Task: estimate the r2SCAN+D3(BJ) result for Zn2SSe [P-4m2] (+4.5% (001) biaxial strain).
Answer: computed minimum vertical band gap 1.965 eV

Task: estimate the GW (G₀W₀@PBEsol) result for zinc-blende cadmium telluride.
Answer: computed minimum vertical band gap 1.320 eV
As measured, it has a band gap of 1.56 eV (bulk).

Task: estimate the PET-OMAD-S (machine-learned potential) result for HgCdSSe [P3m1].
Answer: E_f -0.39 eV atom⁻¹

Q: What does PBEsol give for Y4SbP3 [Pm-3m]?
A: The polycrystalline transverse sound velocity is 3.288 km/s and the Debye temperature derived from elastic moduli is 377.4 K.

Q: What does PBE give for AlNbC2 [R-3m]?
A: The average DOS within approximately ±0.2 eV of the Fermi level is 0.185 states/eV per atom and the Fermi-surface average of vF is 6.721 10⁵ m/s.

Task: estimate the PBE result for Ti2CN [R-3m] (on the lattice of Hf2CN).
Answer: average DOS within approximately ±0.2 eV of the Fermi level 0.430 states/eV per atom and Fermi-surface average of vF 4.834 10⁵ m/s

Task: estimate the r2SCAN result for GaBPSb [P3m1].
Answer: direction-averaged hole mass mh (harmonic mean) 0.233 m₀

Q: What does PBEsol give for SnSiO4 [Cmmm]?
A: The incompressibility is 242 GPa.

Q: What does LDA (VWN) give for L12 scandium trialuminide?
A: The average DOS within approximately ±0.2 eV of the Fermi level is 0.330 states/eV per atom and the Fermi-surface average of vF is 7.111 10⁵ m/s.

Task: estimate the PBEsol result for zinc-blende ZnSe [F-43m].
Answer: incompressibility 66 GPa
When ZnSe (F-43m) is measured, the bulk modulus is 62.4 GPa (zincblende).

Q: What does MS2 give for zinc-blende gallium arsenide [F-43m] (-1.5% (111) biaxial strain)?
A: The computed electronic band gap is 1.05 eV.
Measurements on unstrained GaAs (zincblende, F-43m) find a band gap of 1.43 eV.

Task: estimate the PET-OMAD-S (machine-learned potential) result for Al2NiRu [Fm-3m].
Answer: longitudinal wave velocity of the polycrystalline aggregate 6.516 km/s, polycrystalline transverse sound velocity 3.551 km/s and Debye temperature derived from elastic moduli 509.4 K

Task: estimate the TPSS result for AlB2-type tantalum diboride [P6/mmm].
Answer: average DOS within approximately ±0.2 eV of the Fermi level 0.342 states/eV per atom and Fermi-surface average of vF 8.718 10⁵ m/s

Q: What does PBEsol give for Tl2Ru [Fddd]?
A: The ρ is 13.92 g/cm³, the mean nearest-neighbour distance is 2.757 angstrom, the lattice parameter a is 5.758 angstrom, the b-axis length is 9.160 angstrom, the c is 9.224 angstrom and the average of the 10 shortest interatomic distances from the Tl site is 3.075 angstrom.

Task: estimate the PET-OMat-S (machine-learned potential) result for Ga3NP2 [Imm2].
Answer: directionally averaged lattice thermal conductivity κL at 300 K 37.37 W/mK and orientation-averaged phonon thermal conductivity at 300 K for isotopically pure material 38.73 W/mK

Q: What does PBE give for indium [I4/mmm] (+1% [100] uniaxial strain)?
A: The volume per atom is 27.5 Å3/atom.
In experiments on unstrained In (I4/mmm), the volume is 26.14 Å³/atom (diffraction).

Task: estimate the TASK result for Ca3NSb [Pm-3m] (-0.8% uniaxial strain along [001]).
Answer: direction-averaged hole mass mh (harmonic mean) 0.265 m₀

Q: What does GW (G₀W₀@PBE) give for In2AlSb3 [P3m1]?
A: The computed electronic band gap is 0.69 eV.

Q: What does PBE give for Sr2MoWO8 [I-4]?
A: The direction-averaged hole mass mh (harmonic mean) is 2.761 m₀ and the E_mix (ref. SrMoO4 and SrWO4, both I41/a) is 0.140 meV atom⁻¹.

Q: What does PBEsol give for TiSiC2 [R3m] (-0.75% (0001) biaxial strain)?
A: The out-of-plane strain normal to (0001) is 0.409 %.

Q: What does r2SCAN give for B2 ZnY (+1% (001) biaxial strain)?
A: The bulk resistivity at room temperature is 40.0 μΩ-cm.
In experiments on unstrained ZnY (β' (ordered beta-brass type), Pm-3m), the resistivity is 30 μΩ cm (single crystal, 298 K, approximate value).

Task: estimate the PBEsol result for Be2MgN2 [P-3m1] (at p = 3 GPa).
Answer: volume per atom 7.5 Å3/atom
Experimentally, Be2MgN2 (P-3m1) at ambient pressure has a volume of 7.70 Å³/atom (diffraction).

Task: estimate the GFN1-xTB (tight binding) result for white tin (tin) (at p = 6 GPa).
Answer: volume per atom 21.1 Å3/atom
Measurements on Sn (I41/amd) at ambient pressure find a volume of 27.05 Å³/atom (diffraction).

Q: What does PBEsol give for AlInPAs [Pmm2] (-0.5% (001) biaxial strain)?
A: The direction-averaged hole mass mh (harmonic mean) is 0.177 m₀, the G_Hill is 35.01 GPa, the E_Hill is 90.28 GPa, the E_strained − E_unstrained is 0.394 meV atom⁻¹ and the average in-plane stress (tensile positive) is -0.494 GPa.

Task: estimate the PBEsol result for PdHf2 [I4/mmm].
Answer: bulk resistivity at room temperature 15.5 μΩ-cm

Q: What does MACE-MPA-0 (machine-learned potential) give for RuZr2C [P63/mmc]?
A: The volume per atom is 15.7 Å3/atom.

Q: What does PET-OMAD-S (machine-learned potential) give for YLa3S4 [Pm-3m]?
A: The incompressibility is 75 GPa.

Task: estimate the MACE-MPA-0+D3(BJ) (machine-learned potential) result for orthorhombic silicon disulfide (-2.4% (100) biaxial strain).
Answer: volume per atom 23.4 Å3/atom
As measured, unstrained SiS2 (Ibam) has a volume of 24.65 Å³/atom (diffraction).

Task: estimate the PBEsol result for rock-salt sodium chloride (at p = 8 GPa).
Answer: lattice parameter a 5.248 angstrom, ρ 2.686 g/cm³, mean nearest-neighbour distance 2.624 angstrom, d_min(Na–first shell) 2.624 angstrom, longest center-to-vertex distance in the Na coordination polyhedron 2.624 angstrom and volumetric strain -17.64 %
In the lab, NaCl (Fm-3m) at ambient pressure shows a = 5.641 Å (299 K, X-ray diffraction). In the lab, NaCl (halite, Fm-3m) at ambient pressure shows a density of 2.17 g/cm³ (298 K).

Q: What does GFN1-xTB (tight binding) give for B2NP [P3m1] (-0.75% (0001) biaxial strain)?
A: The direction-averaged hole mass mh (harmonic mean) is 0.367 m₀, the E_strained − E_unstrained is 1.610 meV atom⁻¹ and the average in-plane stress (tensile positive) is -3.904 GPa.

Q: What does HSE06@PBE give for stishovite (silica) (uniaxially strained by +2% along [110], zero transverse strain)?
A: The computed minimum vertical band gap is 7.238 eV.
In experiments on unstrained SiO2 (P42/mnm), the optical gap is 8.75 eV (single crystal, 290 K, optical absorption threshold).

Task: estimate the PBE+D3(BJ) result for H2CdO2 [P-3m1] (+1% biaxial strain in the (0001) plane) (remark: doubtful).
Answer: d_min(O–first shell) 0.969 angstrom and longest center-to-vertex distance in the O coordination polyhedron 0.969 angstrom